[HSE06+D3, Reuss's bound, as under hydrostatic pressure] CrOCl [Pmmn]: compression modulus = 30 GPa; vs experiment: bulk modulus = 29 GPa (orthorhombic FeOCl-type layered ambient phase, single crystal, single-crystal x-ray diffraction in diamond anvil cell)
[optB86b-vdW] zero-dimensional perovskite tetracesium lead hexabromide: unit-cell parameter a = 13.594 Å, c = 17.222 Å; vs experiment: a = 13.719, c = 17.308 Å (trigonal zero-dimensional halide, powder, 298 K, hexagonal setting, synchrotron XRD)
[r2SCAN] tetragonal pentavanadium trisilicide: atomisation energy per atom = 5.28 eV per atom
[r2SCAN+D3] CdI2-type hafnium ditelluride: longitudinal wave velocity vl = 2.65 km/s, transverse speed of sound = 1.63 km/s, TD = 164 K
[LAK] wolframite indium niobate: theoretical bandgap = 3.79 eV
[PBE+D3] CdI2-type TiCl2 [P-3m1]: unit-cell parameter a = 3.258 Å, c = 6.253 Å; vs experiment: a = 3.561, c = 5.875 Å
[r2SCAN] beta-Ti3Au [Pm-3n]: heat of formation = -0.39 eV per atom
[rev-vdW-DF2] cubic tricobalt tetraoxide: volume per atom = 9.3 Å^3/atom; vs experiment: volume = 9.37 Å³/atom (diffraction)
[r2SCANh] monoclinic ZrO2 [P21/c]: theoretical bandgap = 5.05 eV; vs experiment: band gap = 5.5 eV
[BEEF-vdW] lacunar spinel Mo4GaS8 [F-43m]: theoretical bandgap = 0.00 eV
[r2SCAN] columbite calcium metaniobate, on the r2SCAN+D4 structure (remark: of the electrons alone, at long wavelengths): refractive index (RI) = 2.10, linear birefringence = 0.119; vs experiment: refractive index = 2.07 (fersmite, single crystal, least principal value)
[SCAN] cerium tetraboride [P4/mbm]: heat of formation = -0.64 eV per atom